Calculated properties

Calculations on MgZn2Se2Te in Imm2, #44 with HSE06 yield a formation enthalpy of -0.92 eV atom⁻¹.
With vdW-DF2, we obtain for KGaGeS4 in I-4, #82 a single-crystal elastic constant C13 of 15.51 GPa, a single-crystal elastic constant C33 of 28.76 GPa, a single-crystal elastic constant C44 of 12.80 GPa, a Hill-averaged Poisson ratio of 0.266, a polycrystalline longitudinal sound velocity of 3.868 km/s and an aggregate shear-wave velocity VS of 2.184 km/s.
With PET-OMAD-S+D3(BJ) (machine-learned potential), we obtain for Sn3SeS5 in R3 (-2.25% uniaxial strain along [11-20]) an E_strained − E_unstrained of 3.641 meV atom⁻¹ and an axial stress under uniaxial loading (tensile positive) of -2.425 GPa.
With r2SCAN+D3(BJ), we obtain for stibnite (diantimony trisulfide) in Pnma, #62 a cell volume per atom of 24.6 A^3/atom. As measured, Sb2S3 (Pnma) has a volume of 24.25 Å³/atom (diffraction).
With PBEsol, we obtain for Ba2TaO4 in I4/mmm (at 2 GPa) a lowest optical phonon frequency at Γ (imaginary shown as negative) of 94.74 cm-1.
With HSE12s, we obtain for Mg2SiGeSe6 in R3, #146 an average electron effective mass of 0.36 m₀.
With r2SCAN, we obtain for anatase titanium(IV) oxide in I41/amd, #141 (uniaxially strained by +1.5% along [100], zero transverse strain) a mean NN distance of 1.943 Å, a shortest Ti–neighbor distance in the first coordination shell of 1.936 Å and a longest Ti bond length in the first coordination shell of 2.003 Å.
With PBEsol, we obtain for MgAl2Si2 in P-3m1, #164 a basal-plane resistivity due to electron-phonon scattering at room temperature of 45.62 μΩ cm, a phonon-limited electrical resistivity ρc at room temperature of 46.66 μΩ cm, an electron-phonon coupling strength λ of 0.394 and an electron mean free path (EMFP) at room temperature of 8.293 nm.